First-principles data

| Crystal | Symmetry | Case | experimental value | Functional | Remark | Result |
|---|---|---|---|---|---|---|
| Ni2Co3Fe | P2/m | - | - | optB86b-vdW | - | density of electronic states g(E) within roughly 0.2 eV on either side of the Fermi level 1.080 states/eV per atom; spin polarization around the Fermi energy -68.53 %; largest local magnetic moment (spin contribution) 2.421 Bohr magnetons |
| Al4InPAs4 | R3m | -1.5% uniaxial strain along [0001] | - | DFT (r2SCAN) | without LO-TO splitting | maximum zone-center phonon frequency (no LO-TO splitting) 445 cm^-1 |
| Cu2ScLa | P4/mmm | - | - | PET-OMat-S (machine-learned potential) | - | atomic volume 20.4 Å³/atom |
| Ba2SeH2 | I4/mmm | - | - | WC | - | frequency of the lowest Γ-point optical mode (negative values denote imaginary frequencies) 73.82 cm^-1 |
| AuPd2Sc3 | P4/mmm | - | - | DFT (r2SCAN) | - | atomic volume 18.4 Å³/atom |
| ZnRh2Cu | I-4m2 | - | - | DFT-PBEsol | doubtful | isotropically averaged Drude plasma energy 3.615 eV; in-plane Drude plasma frequency 3.814 eV |
| NiSrSeO6 | P312 | at 4 GPa | - | DFT (r2SCAN) | - | frequency of the lowest Γ-point optical mode (negative values denote imaginary frequencies) 137.4 cm^-1; direction-averaged optical dielectric constant 5.004; polarization-averaged long-wavelength refractive index 2.237 |
| KRb3Ag4Se4 | I4mm | +3.6% shear strain between [001] and [110] | - | vdW-DF-C09 | - | calculated minimum direct band gap 0.475 eV |
| Al2Li2SeS3 | C2 | - | - | DFT-PBEsol | - | calculated energy band gap 3.20 eV |
| RhPt | I41/amd | - | - | DFT (r2SCAN) | without LO-TO splitting | maximum zone-center phonon frequency (no LO-TO splitting) 214 cm^-1 |
| β-CuI | P-3m1 | - | CuI (F-43m): volume 29.08 Å³/atom (diffraction) | rVV10 | - | atomic volume 26.9 Å³/atom |
| TiHfSe2Te2 | P3m1 | +2% biaxial strain in the (0001) plane | - | rVV10 | - | frequency of the lowest Γ-point optical mode (negative values denote imaginary frequencies) 22.41 cm^-1 |